RbLuBeS3 in Cmcm by r2SCAN shifted to the HSE06 gap -> long-wavelength refractive index 2.11, high-frequency dielectric constant 4.44, n at 589 nm 2.18, long-wavelength Δn 0.098, birefringence Δn at 589 nm 0.119, Abbe number (νd) 21
NiMoO4 in P21/c by r2SCAN+U -> max. atomic-sphere spin moment ms 1.70 Bohr magnetons, energy difference E_non-AM − EAM between the most stable non-altermagnetic and altermagnetic orders -4.1 meV per magnetic atom [lab value: NiMoO4 (C2/m): ordered moment 1.45 μB (for Ni, 1.5 K, neutron powder diffraction)]
Ba2UOsO8 in P-1, No. 2 by r²SCAN -> splitting of the top two valence bands 1.24 eV
TlHgCoCl5 in C2/c, No. 15 by r2SCAN+U+rVV10 shifted to the HSE06 gap -> refractive index at 589 nm normal to the bc plane 1.99, RI at 589 nm (along b) 2.04, refractive index along the c axis at 589 nm 2.06